Crystal  Space group  Case  Theory  Remark  Result  experiment
Ag1 Cu2 Sr3 Zn3  P-62c  -  WC  doubtful: it includes the strain energy of another functional's geometry  energy of mixing from SrAgZn and SrCuZn in the P-62m structure 4.594 meV/atom  -
Fe1 Si1  Pm-3m  antimony-on-iron substitution (SbFe), 1/16 substitution  MACE-MPA-0 (machine-learned potential)  -  substitution energy 6.39 eV  -
YAu2Al3  P6/mmm  neutral Al vacancy, 54-atom cell  r²SCAN+SOC  -  density of states within about 0.4 eV of the Fermi level 0.280 states/eV per atom  -
AgNi3PdSn  R3m  -  DFT-r2SCAN  doubtful: the cell and its end members may not have kept one structure  energy of mixing from AgNi4Sn and AgPd4Sn in the F-43m structure 2.084 meV/atom  -
Al1 B2 Fe1 Mn1  C2/m  -  DFT-PBEsol  -  formation energy -0.46 eV per atom  -
Ti3SnC  Cmcm  neutral C vacancy, 30-atom cell  DFT-r2SCAN  -  mean outward shift of the defect site's first shell of neighbours 0.039 Å; largest shift of a host atom 0.100 Å  -
H1 Lu1 O1 Se1  P21/m  (010) face, film thickness 3.9 Å  AM05  -  ionization potential 4.66 eV  -
Ni3GeSe4  I-42m  (100) surface, 10.7 Å film  DFT-PBEsol  -  surface energy 0.61 J/m²  -
Al1 Au2  -  slab model of the (110) surface, roughly 8 Å in thickness, outermost Al sites occupied by In  vdW-DF3-opt2  -  work function 4.46 eV  -
O2 Si1  P212121  -  DD-PBE0  -  computed widest gap near the Fermi level 10.41 eV; computed gap between filled and empty levels 10.41 eV  O2 Si1 (amorphous, fused silica): band gap 9.0 eV (298 K)
Bi1 Pd2 Sr1  Pna21  (100) face, film thickness 11.6 Å  WC  -  density of states within about 0.2 eV of the Fermi level 0.314 states/eV per atom  -
Ag1 Au1 Ti4  P4/mmm  neutral antisite gold on the titanium sublattice (AuTi) (next to 4 Au and 8 Ti), periodic cell with 24 atoms  DFT-r2SCAN  -  density of states within about 0.4 eV of the Fermi level 0.774 states/eV per atom  -
Ga3 N2 P1  P3m1  (11-20) face, film thickness 10.2 Å  r²SCAN+D3(BJ)-ATM  -  electron affinity 4.31 eV  -
In2AlGaS3Se  -  sheet  DFT (LDA)  doubtful: it includes the strain energy of another functional's geometry  energy of mixing from In2Ga2S3Se and In2Al2S3Se as such sheets 0.931 meV/atom  -
Hf1 In1 Sc2  P4/mmm  (110) face, film thickness 9.2 Å  DFT-PBEsol  -  density of states within about 0.2 eV of the Fermi level 1.104 states/eV per atom  -
Sc6 Se5 Si1  C2/m  -  r²SCAN+D3(BJ)-ATM  -  computed band gap 0.00 eV  -
Ag2 Au9 Pd1  P4/mmm  neutral antisite palladium on the silver sublattice (PdAg), periodic cell with 24 atoms  vdW-DF2  -  density of states within about 0.4 eV of the Fermi level 0.305 states/eV per atom  -
Ca1 Mg1 Sb2  -  slab model of the (100) surface, ~9 Å slab cut parallel to {100} of the tetragonal parent structure, with Cd occupying the outermost Mg sites  HISS  -  computed band gap 0.47 eV  -
Cd3 S3 Te1 Zn1  P1  antimony-on-cadmium substitution (SbCd) (site 2 of 6), 1/12 substitution  DFT (LDA)  doubtful: it includes the strain energy of another functional's geometry  substitution energy 1.99 eV  -
Al1 Ba1 Cu1 Si2  I-4m2  -  r²SCAN-L  -  density of states within about 0.2 eV of the Fermi level 0.217 states/eV per atom  -
cotunnite-type SnCl2  Pnma  -  r²SCAN+rVV10  -  lattice constant a 7.801 Å; lattice constant b 4.326 Å; lattice constant c 9.266 Å  a = 7.793, b = 4.43, c = 9.207 Å (diffraction, on the paper's own axes)
Co1 Ni1 Ta1  I4mm  -  PET-OMat-S (machine-learned potential)  -  shear modulus (Hill average) 55.37 GPa; Young's modulus (Hill average) 152.1 GPa; elastic constant C11 243.8 GPa; elastic constant C12 220.2 GPa; elastic constant C13 140.8 GPa; elastic constant C33 309.6 GPa  -
TiSi2-type TiGe2  -  (110) face, film thickness 8.6 Å  HSE12  -  computed band gap 0.00 eV  bulk TiGe2 (Fddd): band gap 0 eV (metallic, no gap)
Hf1 O9 Ru2 Sr3  P-3m1  -  SCAN+rVV10  doubtful: it includes the strain energy of another functional's geometry  formation energy -2.71 eV per atom  -
As2 Ca2 Ra1  P-3m1  (10-11) face, film thickness 11.2 Å  vdW-DF-cx  -  electron affinity 2.17 eV  -
BaSr2Ca3  P4/mmm  -  PET-MAD-S 1.6 (machine-learned potential)  doubtful: it relaxed to a cell whose proportions differ from the given one's by over 8%  bulk modulus 13 GPa  -
Cs2MnF2Cl4  I4/mmm  (100) surface, 13.8 Å film  DFT-r2SCAN  -  net magnetic moment 0.33 μB per atom  -
Nb1 Ni1 P2  P63/mmc  (11-20) face, film thickness 8.4 Å  DFT-HSE06  -  computed band gap 0.00 eV  -
Fe4 Hf3 Ta1  P4/mmm  neutral hafnium vacancy (VHf) (site 2 of 2), periodic cell with 32 atoms  DFT-r2SCAN  -  mean outward shift of the defect site's first shell of neighbours 0.005 Å; largest shift of a host atom 0.137 Å  -
Mo1 Te4 Ti1  P-3m1  arsenic-on-tellurium substitution (AsTe) (site 1 of 4), 1/24 substitution  SCAN  -  density of states within about 0.4 eV of the Fermi level 0.332 states/eV per atom  -
As1 Cd1 Sb1 Si1  I212121  -  mBEEF  -  hole mass (harmonic mean over directions) 0.127 m_e; energy of mixing from CdSiAs2 and CdSiSb2 in the I-42d structure 26.24 meV/atom  -
Mo2 Nb3 Ru1  Cmmm  -  DFT-HSE06  -  density of states within about 0.4 eV of the Fermi level 0.444 states/eV per atom  -